PBEsol run on VGeSi (I4mm) finished: density of states N(E) averaged over approximately EF ± 0.2 eV = 0.414 states/eV per atom, average electron speed at the Fermi level = 4.915 10⁵ m/s, modulus of rigidity (Hill average) = 127.3 GPa, aggregate Young's modulus Y (VRH) = 303.6 GPa, second-order elastic constant C11 = 250.5 GPa, second-order elastic constant C12 = 146.1 GPa
PBEsol run on D022 tantalum trialuminide finished: density of states N(E) averaged over approximately EF ± 0.2 eV = 0.157 states/eV per atom, average electron speed at the Fermi level = 3.502 10⁵ m/s, polarization-averaged intraband plasma energy = 1.979 eV, unscreened plasma energy in the basal plane = 1.939 eV, c-axis Drude plasma frequency = 2.059 eV, product of resistivity and electron mean free path, averaged over directions = 49.52 10⁻¹⁶ Ω m²
PBEsol run on ordered Hf₀.₇₅Zr₀.₂₅N (P6̄m2) finished: density of states N(E) averaged over approximately EF ± 0.2 eV = 0.260 states/eV per atom, modulus of rigidity (Hill average) = 171.3 GPa, aggregate Young's modulus Y (VRH) = 425.7 GPa, second-order elastic constant C11 = 537.3 GPa, second-order elastic constant C12 = 149.1 GPa, second-order elastic constant C13 = 136.6 GPa
PBEsol run on RuAgCu₂ (P4/mmm) finished: density of states N(E) averaged over approximately EF ± 0.2 eV = 0.612 states/eV per atom, polarization-averaged intraband plasma energy = 5.534 eV, unscreened plasma energy in the basal plane = 4.740 eV, c-axis Drude plasma frequency = 6.851 eV, product of resistivity and electron mean free path, averaged over directions = 9.802 10⁻¹⁶ Ω m², ab-plane ρ × λ = 13.95 10⁻¹⁶ Ω m²
r2SCAN run on LuRu (Pm3̄m) finished: density of states N(E) averaged over approximately EF ± 0.2 eV = 0.937 states/eV per atom, average electron speed at the Fermi level = 5.314 10⁵ m/s
PBEsol run on fcc calcium, -1% biaxial strain in the (111) plane finished: density of states N(E) averaged over approximately EF ± 0.2 eV = 1.269 states/eV per atom, average electron speed at the Fermi level = 3.614 10⁵ m/s, polarization-averaged intraband plasma energy = 4.012 eV, unscreened plasma energy in the basal plane = 4.044 eV, c-axis Drude plasma frequency = 3.949 eV, product of resistivity and electron mean free path, averaged over directions = 11.72 10⁻¹⁶ Ω m²
LDA run on LiHg (Pm3̄m), on the lattice of LiAg finished: density of states N(E) averaged over approximately EF ± 0.2 eV = 0.250 states/eV per atom, average electron speed at the Fermi level = 13.58 10⁵ m/s
PBE run on Ta₂NbCN₂ (P6̄m2) finished: density of states N(E) averaged over approximately EF ± 0.2 eV = 0.392 states/eV per atom
r2SCAN run on fcc lanthanum (Fm3̄m) finished: density of states N(E) averaged over approximately EF ± 0.2 eV = 1.814 states/eV per atom, average electron speed at the Fermi level = 4.129 10⁵ m/s
PBE run on hcp lithium, -3% uniaxial strain along [0001] finished: density of states N(E) averaged over approximately EF ± 0.2 eV = 0.481 states/eV per atom, average electron speed at the Fermi level = 7.668 10⁵ m/s, polarization-averaged intraband plasma energy = 6.563 eV, unscreened plasma energy in the basal plane = 6.449 eV, c-axis Drude plasma frequency = 6.785 eV, product of resistivity and electron mean free path, averaged over directions = 9.598 10⁻¹⁶ Ω m² [lab value: unstrained Li (Im-3m): plasma energy 6.4 eV (by fitting optical data)]
LDA run on CrB-type nickel monoboride finished: density of states N(E) averaged over approximately EF ± 0.2 eV = 0.276 states/eV per atom, average electron speed at the Fermi level = 4.585 10⁵ m/s
PBE run on Li3Si (Pm-3m) finished: density of states N(E) averaged over approximately EF ± 0.2 eV = 0.528 states/eV per atom, average electron speed at the Fermi level = 6.493 10⁵ m/s